Cr$_3$AlB$_4$ (Pmmm, no. 47) / DFT (PBEsol) / unit cell dimension a 2.903 Å / cell parameter along the b axis 2.918 Å / c 8.038 Å / mass density 5.516 g/cc / average nearest-neighbor distance 1.948 Å [observed: a = 2.96, b = 2.98, c = 8.01 Å (diffraction, on the paper's own axes)]
PtSSe, 2D sheet, both in-plane lattice constants changed by -2% / DFT (PBEsol) (remark: doubtful) / CBM depth below vacuum 4.76 eV
ordered YScAl$_{0.5}$In$_{0.5}$P$_3$ (P2/m, no. 10) / MACE-MPA-0 (machine-learned potential) / average volume per atom 20.4 A^3/atom
α-Ga / DFT (r2SCAN) / average volume per atom 19.2 A^3/atom [observed: volume = 19.47 Å³/atom (diffraction)]
B2NP (Pmm2) / vdW-DF-C09 / average volume per atom 11.7 A^3/atom
ordered BiIn$_{0.5}$Ga$_{0.5}$O$_3$ (P$\bar{6}$m2, no. 187), keeping the Lu$_2$InGaO$_6$ lattice / DFT (PBE) / hole effective mass (harmonic mean over directions) 1.262 mₑ
ordered Hf$_{0.5}$Zr$_{0.5}$O$_2$ (Pmmn, no. 59) / DFT (PBEsol) / ΔE$_f$ -3.59 eV/atom
ordered NiGe$_{0.5}$Si$_{0.5}$ (Pmn2$_1$, no. 31), -2.4% [100] uniaxial strain / DFT (PBE) / average volume per atom 12.9 A^3/atom
LuScSi$_2$O$_7$ (C2, no. 5) / MACE-MPA-0 (machine-learned potential) (remark: without LO-TO splitting) / highest-frequency Γ mode without LO–TO splitting 1064 1/cm
LaSc$_3$O$_6$ (P3m1, no. 156) / DFT (r2SCAN) (remark: doubtful: it includes the strain energy of another functional's geometry) / ΔE$_f$ -3.65 eV/atom
fluorite-type CoSi$_2$, ε$_{biax}$ = -1.6% in the (001) plane / DFT (PBEsol) / average volume per atom 12.4 A^3/atom [observed: unstrained CoSi2 (Fm-3m): volume = 12.87 Å³/atom (diffraction)]
Pt$_3$Cu$_5$ (P2/m, no. 10) / SevenNet-0 (machine-learned potential) / softest optical mode frequency at q = 0 (negative if unstable) 37.69 1/cm